Q: What does DFT-LDA give for a 2D form of rhombohedral Sn3SeS5 (R3) (2-layer) (remark: doubtful)?
A: The electron affinity (EA) is 5.55 eV.

Task: estimate the DFT (PBEsol) result for Bi substituting for Se in Pb3S2Se (P2/m) (1 in 4).
Answer: theoretical energy gap between occupied and unoccupied states 0.000 eV

Task: estimate the PET-OMat-S (machine-learned potential) result for cubic CoVSi (F-43m).
Answer: K_0 190 GPa

Q: What does PET-MAD-S 1.6 (machine-learned potential) give for orthorhombic ordered MoGe0.5Si1.5 (Amm2) (remark: without LO-TO splitting)?
A: The ω_max(Γ) is 397 cm^-1.

Task: estimate the r2SCAN meta-GGA result for the (010) surface of SnSi5 (Imm2) (11.9 Å film, hydrogen-capped).
Answer: electron affinity (EA) 3.58 eV

Q: What does SevenNet-l3i5 (machine-learned potential) give for face-centered cubic Ni(001) surface (3.5 Å thick)?
A: The γ_surf is 1.98 J m⁻².
In experiments on Ni (Fm-3m), the mean surface energy is 1.82 J/m².

Task: estimate the DFT (PBE) result for monoclinic ordered Cs2Sb1.5P1.5 (Cm).
Answer: enthalpy of formation -0.41 eV per atom

Q: What does DFT (PBEsol) give for the (11-20) surface of WC-type MoN (P-6m2) (8.6 Å film)?
A: The work function is 4.42 eV.
As measured, MoN (phase not stated) has a work function of 5.33 eV (capacitor top electrode material).

Q: What does DFT (PBEsol) give for Ca2CuO3 (Immm)?
A: The average volume per atom is 12.2 Å3/atom.
In the lab, it shows a volume of 12.56 Å³/atom (diffraction).

Q: What does DFT-LDA give for a neutral C-on-Si antisite in 2H-SiC (P63mc) (36-atom cell, C-rich) (remark: doubtful: it includes the strain energy of another functional's geometry)?
A: The defect formation enthalpy ΔH_f is 3.35 eV.

Q: What does DFT (PBE) give for the (001) surface of AuCuSn2 (Pnnm) (4.4 Å film)?
A: The DOS near E_F (about ±0.2 eV) is 0.569 states/eV per atom.

Task: estimate the DFT (PBE) result for CrB-type NiB(001) surface (10.4 Å thick).
Answer: work function 5.18 eV

Q: What does MEAM (force field) give for trigonal Ni2Pd(11-20) surface (P-3m1) (6.6 Å thick)?
A: The γ_surf is 1.72 J m⁻².

Task: estimate the PET-OMat-S (machine-learned potential) result for the (001) surface of α-Sr2VO4 (I4/mmm) (18.9 Å film).
Answer: γ_surf 0.57 J m⁻²

Q: What does SevenNet-0 (machine-learned potential) give for Al3InC2O2 (P3m1)?
A: The average volume per atom is 12.8 Å3/atom.

Q: What does r2SCAN meta-GGA give for hexagonal TaBaS3 (P6_3/mmc)?
A: The DOS near E_F (about ±0.2 eV) is 0.254 states/eV per atom.

Task: estimate the DFT (PBE) result for a thin (010)-oriented layer of InSb (~9 Å thick, outermost Sb replaced by As).
Answer: work function 4.27 eV

Task: estimate the DFT (PBEsol) result for B1 KF(001) surface (10.6 Å thick).
Answer: IP 6.05 eV
Experimentally, KF (Fm-3m) has an ionisation energy of 10.44 eV (photoelectric threshold).

Q: What does PBEsol+D3(BJ) give for a 2D form of 14H-CdI2 (1 monolayer)?
A: The electron affinity (EA) is 3.63 eV.

Q: What does PBE+D3(BJ) give for a neutral Mo vacancy in TaMoSSe3 (P3m1) (24-atom cell, from the pure elements)?
A: The defect formation enthalpy ΔH_f is 5.67 eV.

Q: What does SCAN give for InAl3As4 (Amm2)?
A: The m_h* (harmonic average over directions) is 0.215 m₀.

Task: estimate the DFT (PBE) result for rhombohedral Ge5Si2C3(11-20) surface (R3m) (5.2 Å thick).
Answer: γ_surf 0.63 J m⁻²

Task: estimate the PBE+D3(BJ)+U result for trigonal ordered Cd0.5Zn0.5S0.5Se0.5 (P3m1).
Answer: average volume per atom 23.5 Å3/atom

Task: estimate the DFT (PBEsol) result for a Te-for-Sb substitution in hexagonal ordered BaCuP0.5Sb0.5 (P-6m2) (1 of 4 replaced).
Answer: unit-cell edge length a 4.343 angstrom, c-axis length 9.392 angstrom, average distance from the dopant site to its 3 nearest neighbors 2.544 angstrom and relative variation of the volume per atom -0.120 %

Q: What does PW91 give for the (11-20) surface of C2Si (P3m1) (5.9 Å film) (remark: doubtful: it includes the strain energy of another functional's geometry)?
A: The γ_surf is 1.34 J m⁻².

Task: estimate the DFT (PBEsol) result for a Pb-for-Ga substitution in a sheet of ordered In0.5Ga0.5Se0.5Te0.5 (1 of 9 replaced).
Answer: unit-cell edge length a 4.054 angstrom, thickness d from the bottommost to the topmost atom 5.384 angstrom, average distance from the dopant site to its 4 nearest neighbors 2.889 angstrom and relative change in area per atom 2.051 %

Q: What does DFT (PBE) give for Hf7ZrC8 (P4/mmm)?
A: The DOS near E_F (about ±0.4 eV) is 0.145 states/eV per atom.

Task: estimate the DFT (PBEsol) result for monoclinic ordered Ba0.25Sr0.75SiN2 (Cm).
Answer: electron band mass 0.42 m₀

Task: estimate the r2SCAN meta-GGA result for orthorhombic MoTi3N2(100) surface (Imm2) (8.3 Å thick).
Answer: theoretical band-gap energy 0.00 eV

Task: estimate the PET-OMat-S (machine-learned potential) result for L12 NiFe3(111) surface (4.0 Å thick).
Answer: γ_surf 2.20 J m⁻²

Task: estimate the DFT (PBEsol) result for orthorhombic SnNiAg2(100) surface (Pmn2_1) (4.6 Å thick).
Answer: γ_surf 0.92 J m⁻²

Q: What does DFT-LDA give for tetragonal HfO2(100) surface (P4_2/nmc) (7.1 Å thick)?
A: The electron affinity (EA) is 2.50 eV.
Experimentally, HfO2 (phase not stated) has an electron affinity of 2.5 eV.